DFT results

compound	space group	system	functional	remark	magnetization M [μB per atom]	experiment
MnSe	P-3m1	+1% biaxial strain in the (0001) plane	r²SCAN+rVV10	-	0.00	-
Co<sub>5</sub>IrMo<sub>2</sub>	Amm2, orthorhombic	-	MS-PBEl	-	0.45	-
CoFe<sub>3</sub>MnNi	P4mm, tetragonal	+1.6% biaxial (001) strain at constant perpendicular cell length	PBEsol+SOC	-	1.87	-
B20 CrGe	P213	+1.5% uniaxial strain along [111]	hybrid DFT (HSE06)	-	1.79	-
L10 FeNi	-	-	hybrid DFT (HSE06)	-	1.80	FeNi (alloy, Fm-3m): saturation moment per atom 1.64 μB (magnetic induction)
KYFeCl6	P312	-	WC	-	0.44	-
V2Sn3Te10	C2/m	-	rVV10	-	0.13	-
HfS<sub>6</sub>VZr	R3, rhombohedral	keeping the HfZrVSe<sub>6</sub> lattice	r²SCAN+D3(BJ)	-	0.11	-
Pu2Co	P-62m	+1.2% biaxial strain in the (0001) plane	DFT (r2SCAN)	doubtful: it relaxed to a cell whose proportions differ from the given one's by over 8%	3.54	-
LaO<sub>6</sub>Rh<sub>2</sub>	P-31m, trigonal	-1.2% (10-10) biaxial strain	hybrid DFT (HSE06)	-	0.33	-
CrPt<sub>5</sub>	P4/mmm, tetragonal	-	WC	-	0.09	-
Zr2FeIr2CoGa2	P-4m2	-	DFT-LDA	-	0.08	-
InRhU	P-62m, hexagonal	+1.5% (0001) biaxial strain	HSE12	-	0.79	-
Co<sub>3</sub>Mn<sub>2</sub>Si	P6<sub>3</sub>/mmc, hexagonal	-	rMS-RPBEl	-	1.98	-
Ca2CoI6	P-31m	at 1 GPa	rev-vdW-DF2	-	0.33	-
CsUCuSe3	Cmcm	+1.5% biaxial strain in the (100) plane	SOGGA11	-	0.33	-
Co5Ag3	P3m1	spins ferromagnetic	vdW-DF	-	1.02	-
Co<sub>2</sub>Fe<sub>6</sub>NiPt	P4mm, tetragonal	-	mBEEF	-	2.18	-
Cu<sub>2</sub>GaMn	Fm-3m, cubic	parallel spin alignment	DFT (r2SCAN)	doubtful	1.04	-
BaFe<sub>2</sub>O<sub>6</sub>Sr	P4/mmm, tetragonal	[001], [100] shear strain component = +2.25%	DFT (PBEsol)	-	0.72	-
Ga<sub>2</sub>O<sub>4</sub>V	Imma, orthorhombic	-	N12	-	0.39	-
CoTa<sub>4</sub>W<sub>5</sub>	P4/mmm, tetragonal	keeping the Nb<sub>5</sub>Ta<sub>4</sub>Co lattice	SOGGA11	-	0.16	-
Fe<sub>2</sub>Ge<sub>2</sub>Mn<sub>2</sub>N	C2/m, monoclinic	-	DFT (PBEsol)	-	0.60	-
BiCoRh<sub>2</sub>	I4/mmm, tetragonal	-	DFT (r2SCAN)	-	0.58	-
Mn3Ni	I4/mmm	-	DFT (PBEsol)	-	0.31	-
Ruddlesden–Popper O<sub>7</sub>Sr<sub>3</sub>V<sub>2</sub>	-	-	WC	-	0.03	-
CdCsErTe<sub>3</sub>	Cmcm, orthorhombic	-	hybrid DFT (HSE06)	-	0.50	-
CoMnNi<sub>8</sub>Pd<sub>2</sub>	P-1, triclinic	+0.8% (001) biaxial strain	hybrid DFT (HSE06)	-	1.15	-
monoclinic FeNbO<sub>4</sub>	P2/c, monoclinic	-	DFT (r2SCAN)	-	0.83	-
Cu<sub>3</sub>FeNi<sub>3</sub>	R3m, rhombohedral	-	DFT (PBEsol)	-	0.57	-
Gd<sub>3</sub>SSn	Pm-3m, cubic	-	DFT-LDA	-	4.12	-
CoFeTiV	F-43m, cubic	+0.8% (001) biaxial strain	DFT (r2SCAN)	doubtful	0.43	-